Compound  Symmetry  Case  observed  Functional  Remark  Highest zone-center phonon frequency [cm-1]
NiAs-type platinum monobismuthide  P63/mmc  -  -  PET-OMAD-S (machine-learned potential)  without LO-TO splitting  167
zinc-blende GaN  F-43m  -2.4% biaxial strain in the (110) plane  unstrained GaN (F-43m): highest zone-centre phonon = 552 cm⁻¹  PBEsol  without LO-TO splitting  570
ordered Sc0.5In0.5N  R-3m  +2% biaxial strain in the (10-10) plane, other dimensions held  -  PBEsol  without LO-TO splitting  545
Sr2PH  P3m1  -  -  vdW-DF-cx  without LO-TO splitting  806